Computed values

According to HSE06+D3(BJ)-ATM, rhombohedral potassium metaantimonate (KSbO3) (space group No. 148) (under +6.75% shear between [0001] and [11-20]) has a computed minimum direct energy gap of 4.384 eV.
According to vdW-DF-cx, orthorhombic Mn2PtNi (space group No. 47) has an average DOS within approximately ±0.2 eV of the Fermi level of 0.590 states/eV per atom, a mean Fermi velocity ⟨v_F⟩ of 4.028 10⁵ m/s, a spin polarization near E_F of -38.26 % and a largest local magnetic moment (spin contribution) of 3.726 μB.
At the HSE06@PBE level, tetragonal YOCl (space group P4/nmm) (+3% biaxial strain in the (001) plane) shows a computed minimum direct energy gap of 6.759 eV.
According to r2SCAN+rVV10, orthorhombic ordered Ge0.25Si0.75C (space group No. 25) (1 GPa) has an average DOS within approximately ±0.2 eV of the Fermi level of 0.170 states/eV per atom.
At the DFT-PBEsol level, trigonal ordered Si0.5Ge0.5 (space group No. 156) (3 GPa) shows a computed minimum direct energy gap of 0.896 eV.
At the Stillinger-Weber (force field) level, trigonal ordered Cd0.375Zn0.625S (space group No. 156) ([1-100] axis strained uniaxially by +2%) shows an energy difference ΔE with respect to the unstrained lattice of 2.910 meV per atom and a σ_uniaxial (tensile > 0) of 2.185 GPa.
At the MACE-MPA-0 (machine-learned potential) level, ramsdellite manganese(IV) oxide (space group No. 62) shows a volume per atom of 10.7 A^3/atom. As measured, it has a volume of 9.87 Å³/atom (diffraction).
At the PET-OMAD-S (machine-learned potential) level, monoclinic ordered Sn0.375Si0.625 (space group No. 15) shows a lowest zone-center optical phonon frequency (negative if imaginary) of 57.42 cm^-1.
According to Stillinger-Weber (force field), orthorhombic Zn6SeSTe4 (space group No. 21) has a volume per atom of 26.0 A^3/atom.
According to DFT-PBE, trigonal Al2NP (space group No. 156) (remark: without LO-TO splitting) has a highest optical phonon frequency at Γ of 622 cm^-1.
At the PET-OMat-S (machine-learned potential) level, Ta3NbS10 (space group P4mm) shows a volume per atom of 34.6 A^3/atom.
According to DFT (LDA), cubic germanium(II) sulfide (GeS) (space group No. 216) (remark: doubtful: it includes the strain energy of another functional's geometry) has an energy per atom referenced to the Pnma structure of 406.9 meV per atom.
According to DFT-PBEsol, orthorhombic Sc3Ta3Al2N2 (space group No. 38) ([100] axis strained uniaxially by +3%) has an average DOS within approximately ±0.2 eV of the Fermi level of 0.650 states/eV per atom, an energy difference ΔE with respect to the unstrained lattice of 8.345 meV per atom and a σ_uniaxial (tensile > 0) of 5.509 GPa.
At the SevenNet-l3i5+D3(BJ) (machine-learned potential) level, BaSrTe2O6 (space group Pm) shows a shear modulus (VRH average) of 21.74 GPa and a Young's modulus E in the Hill approximation of 56.49 GPa.
At the DFT-PBE level, monoclinic Cu2Ag5In3 (space group No. 6) (6 GPa) shows a lattice constant a of 6.584 Å, a b of 3.003 Å, a unit-cell edge length c of 9.222 Å, a calculated density of 9.416 g/cm3, a mean NN distance of 2.713 Å and a smallest first-neighbour distance of copper of 2.635 Å.
According to rev-vdW-DF2, Mn2Sb2O5 (space group P-3m1) has a volume per atom of 13.7 A^3/atom.
According to DFT (LDA), orthorhombic CrGaS2Cl2 (space group No. 25) (remark: doubtful: the gap is so narrow that the bands may be crossed or inverted) has a computed E_gap of 0.06 eV.
According to PET-OMat-S (machine-learned potential), pre-perovskite lead(II) titanate ((001)-plane biaxial strain: -3%) has a volume per atom of 14.7 A^3/atom. Measurements on unstrained PbTiO3 (I4/m) find a volume of 14.65 Å³/atom (293 K, diffraction).
According to r2SCAN+D3(BJ), trigonal germanium(IV) oxide (GeO2) (space group No. 164) (remark: doubtful: it includes the strain energy of another functional's geometry) has a ΔE_f of -1.69 eV/atom. When GeO2 (phase not stated) is measured, the formation enthalpy is -580 kJ/mol (298 K).
At the PBE+U level, orthorhombic MnHg2O3 (space group No. 59) shows a largest local magnetic moment (spin contribution) of 4.520 μB.
At the PBE0@PBE level, monoclinic TlGaSeTe (space group No. 5) (remark: doubtful: the k-points may have missed a band edge, or a crossing of bands) shows a computed E_gap of 1.23 eV.
At the r2SCAN+rVV10 level, monoclinic HfSSe (space group No. 11) ([001] axis strained uniaxially by -0.8%) shows a lowest zone-center optical phonon frequency (negative if imaginary) of 59.99 cm^-1.
According to DFT-PBE, orthorhombic Pb2TiRuO6 (space group No. 25) ((001)-plane biaxial strain: +0.8%) has a volume per atom of 12.8 A^3/atom.
According to PBE+U, orthorhombic CrVO3F2 (space group No. 63) has a volume per atom of 14.7 A^3/atom.